Ag2CdI4 (I-42m)
functional: hybrid DFT (HSE06)
calculated band gap E<sub>g</sub>: 2.96 eV

Ga<sub>3</sub>AlPBiAs<sub>2</sub> (Pm, monoclinic)
functional: DFT (r2SCAN)
calculated band gap E<sub>g</sub>: 0.15 eV

MnPtNi<sub>2</sub> (I-4m2, tetragonal)
functional: AM05
calculated band gap E<sub>g</sub>: 0.00 eV

Mg<sub>2</sub>ZnCdTe<sub>4</sub> (Pm, monoclinic), (001) in-plane biaxial strain of -1.2%
functional: B1WC
calculated band gap E<sub>g</sub>: 2.40 eV

SnHgS2 (P3m1), +0.5% uniaxial strain along [11-20]
functional: hybrid DFT (HSE06)
remark: doubtful: two programs disagree under PBEsol
calculated band gap E<sub>g</sub>: 0.52 eV

Cs<sub>3</sub>Rb<sub>3</sub>Au<sub>4</sub>I<sub>2</sub> (C2/m, monoclinic)
functional: rev-vdW-DF2
calculated band gap E<sub>g</sub>: 2.70 eV

Hg<sub>4</sub>SSe<sub>2</sub>Te (Pmm2, orthorhombic)
functional: hybrid DFT (HSE06)
calculated band gap E<sub>g</sub>: 0.00 eV

In<sub>2</sub>GaAlO<sub>6</sub> (P-6m2, hexagonal), external pressure of 5 GPa
functional: PBE0-1/3
calculated band gap E<sub>g</sub>: 5.23 eV

CaGeSi (Imma, orthorhombic)
functional: hybrid DFT (HSE06)
calculated band gap E<sub>g</sub>: 0.00 eV

Nb<sub>2</sub>RuAg (P4/mmm, tetragonal)
functional: DFT (r2SCAN)
calculated band gap E<sub>g</sub>: 0.00 eV

NaLiHg2I6 (Cm)
functional: PBE0-1/3
calculated band gap E<sub>g</sub>: 3.62 eV

Ba<sub>3</sub>Lu<sub>4</sub>O<sub>9</sub> (R3, rhombohedral)
functional: DFT-LDA
calculated band gap E<sub>g</sub>: 3.28 eV
measured: band gap 5.64 eV (powder, diffuse reflectance)

Mg<sub>2</sub>HfZrAu<sub>4</sub> (P4/mmm, tetragonal), at the lattice parameters of Mg<sub>2</sub>HfZrRh<sub>4</sub>
functional: hybrid DFT (HSE06)
calculated band gap E<sub>g</sub>: 0.00 eV

YCr<sub>2</sub>Ga<sub>2</sub>C (P4/mmm, tetragonal)
functional: DFT (r2SCAN)
calculated band gap E<sub>g</sub>: 0.00 eV

Ti<sub>2</sub>S<sub>2</sub>SeTe (P3m1, trigonal)
functional: LDA (VWN)
calculated band gap E<sub>g</sub>: 0.00 eV

trigonal BaFeSeO6 (P312, no. 149)
functional: DFT (PBEsol)
calculated band gap E<sub>g</sub>: 0.23 eV